First-principles data

## Cd2ZnS2Se [R3], neutral S vacancy (next to 2 Cd and 2 Zn), 48-atom cell
GW (G0W0@r2SCAN) results
calculated largest eigenvalue gap in the neighborhood of the Fermi level: 2.186 eV
calculated gap between the highest occupied and lowest unoccupied levels: 2.186 eV

## CsH3Li2O3 [P21/m, No. 11]
PBEsol results
calculated largest eigenvalue gap in the neighborhood of the Fermi level: 4.559 eV
calculated gap between the highest occupied and lowest unoccupied levels: 4.559 eV

## TlSe-type InKS2 [I4/mcm, No. 140], cadmium replacing indium, 1 in 8
PBEsol results
calculated largest eigenvalue gap in the neighborhood of the Fermi level: 2.122 eV
calculated gap between the highest occupied and lowest unoccupied levels: 0.000 eV

## tavorite LiFeSO4F [P-1], Nb substituting for S, 1 in 4
HSE06 results
remark: doubtful
calculated largest eigenvalue gap in the neighborhood of the Fermi level: 1.784 eV

## LiO6ScSi2 [C2/c, No. 15], nitrogen replacing oxygen (4-fold site), 1 in 24
HSE06 results
calculated largest eigenvalue gap in the neighborhood of the Fermi level: 3.345 eV
calculated gap between the highest occupied and lowest unoccupied levels: 2.990 eV
cell spin magnetic moment: 1 μB
largest local spin magnetic moment μ_spin: 0.602 μB

## H2KN [P21212, No. 18], rubidium replacing potassium, 1 in 16
LDA results
calculated largest eigenvalue gap in the neighborhood of the Fermi level: 2.044 eV
calculated gap between the highest occupied and lowest unoccupied levels: 2.044 eV

## Ag2BaF8 [I422, No. 97]
PBE0-1/3 results
calculated largest eigenvalue gap in the neighborhood of the Fermi level: 5.503 eV
calculated gap between the highest occupied and lowest unoccupied levels: 5.503 eV

## IrO12Y6 [R-3, No. 148]
HSE06 results
calculated largest eigenvalue gap in the neighborhood of the Fermi level: 2.836 eV
calculated gap between the highest occupied and lowest unoccupied levels: 2.203 eV
largest local spin magnetic moment μ_spin: 1.499 μB

## Al3Ga2In2P7 [R3m, No. 160], neutral gallium monovacancy (site 2 of 2), 42-atom cell
HSE06 results
remark: doubtful: the moment doesn't fit the electron count, so bands are partly filled on this k-mesh
calculated largest eigenvalue gap in the neighborhood of the Fermi level: 0.993 eV
calculated gap between the highest occupied and lowest unoccupied levels: 0.000 eV
cell spin magnetic moment: 2 μB
largest local spin magnetic moment μ_spin: 0.406 μB

## MgS3Zn2 [P63mc, No. 186], neutral magnesium self-interstitial, 36-atom cell
HSE06 results
remark: doubtful
calculated largest eigenvalue gap in the neighborhood of the Fermi level: 1.537 eV

## Al2B5N7 [Cm]
HSE12 results
calculated largest eigenvalue gap in the neighborhood of the Fermi level: 3.507 eV
calculated gap between the highest occupied and lowest unoccupied levels: 3.507 eV

## AsGa7InP7 [Pm, No. 6], far pair
GW (G0W0@r2SCAN) results
calculated largest eigenvalue gap in the neighborhood of the Fermi level: 2.115 eV
calculated gap between the highest occupied and lowest unoccupied levels: 2.115 eV

## Br4Rb [P1, No. 1], sodium replacing rubidium (9-fold site), 1 in 6
r2SCAN+D4 results
calculated largest eigenvalue gap in the neighborhood of the Fermi level: 2.234 eV
calculated gap between the highest occupied and lowest unoccupied levels: 2.234 eV

## SrCaNI [R3m]
HSE06 results
calculated largest eigenvalue gap in the neighborhood of the Fermi level: 3.106 eV
calculated gap between the highest occupied and lowest unoccupied levels: 3.106 eV

## tetragonal perovskite KNbO3
N12 results
calculated largest eigenvalue gap in the neighborhood of the Fermi level: 1.658 eV
calculated gap between the highest occupied and lowest unoccupied levels: 1.658 eV

## AlInN4ScY [P2/m, No. 10], neutral antisite scandium on the aluminum sublattice, 32-atom cell
DD-RSH-CAM results
calculated largest eigenvalue gap in the neighborhood of the Fermi level: 2.510 eV
calculated gap between the highest occupied and lowest unoccupied levels: 2.510 eV

## Cr2MnO8Sr [P-3, No. 147]
HSE06 results
remark: not the ground state
calculated largest eigenvalue gap in the neighborhood of the Fermi level: 2.343 eV
calculated gap between the highest occupied and lowest unoccupied levels: 2.343 eV
largest local spin magnetic moment μ_spin: 4.221 μB

## Al4As3GaSb2 [I-4m2, No. 119], neutral antisite arsenic on the antimony sublattice, 30-atom cell
PBEsol results
calculated largest eigenvalue gap in the neighborhood of the Fermi level: 0.826 eV
calculated gap between the highest occupied and lowest unoccupied levels: 0.826 eV

## Pb7Se5Te2 [C2/m, No. 12]
HISS results
calculated largest eigenvalue gap in the neighborhood of the Fermi level: 0.892 eV
calculated gap between the highest occupied and lowest unoccupied levels: 0.892 eV

## wurtzite InAs [P63mc]
HSE06 results
remark: doubtful
calculated largest eigenvalue gap in the neighborhood of the Fermi level: 0.396 eV
calculated gap between the highest occupied and lowest unoccupied levels: 0.396 eV
experiment: InAs (wurtzite, P63mc): band gap = 0.48 eV (nanostructure, 10 K, polarized photocurrent spectroscopy)

## As3Cd2CsMg2 [Pmmm, No. 47], gallium replacing cadmium, 1 in 8
LDA results
calculated largest eigenvalue gap in the neighborhood of the Fermi level: 0.210 eV
calculated gap between the highest occupied and lowest unoccupied levels: 0.000 eV

## CdMg3O6Zn2 [Pmm2, No. 25], aluminum replacing zinc (site 1 of 2), 1 in 8
r2SCAN results
calculated largest eigenvalue gap in the neighborhood of the Fermi level: 1.665 eV
calculated gap between the highest occupied and lowest unoccupied levels: 0.000 eV

## Mg3N2 [Ia-3, No. 206], iron replacing magnesium, 1 in 24
HSE06 results
calculated largest eigenvalue gap in the neighborhood of the Fermi level: 1.733 eV
calculated gap between the highest occupied and lowest unoccupied levels: 1.733 eV
cell spin magnetic moment: 4 μB
largest local spin magnetic moment μ_spin: 3.323 μB
experiment: undoped Mg3N2 (Ia-3): band gap = 2.8 eV

## θ-Al2O3, germanium replacing aluminum (4-fold site), 1 in 24
evGW0@r2SCAN results
calculated largest eigenvalue gap in the neighborhood of the Fermi level: 3.786 eV
calculated gap between the highest occupied and lowest unoccupied levels: 2.754 eV
experiment: undoped Al2O3 (θ, C2/m): band gap = 7.4 eV